Simulation summary

| crystal | space group | functional | volume [A^3/atom] | measured |
|---|---|---|---|---|
| Pt | #225 | PBE | 15.7 | volume = 15.08 Å³/atom (diffraction) |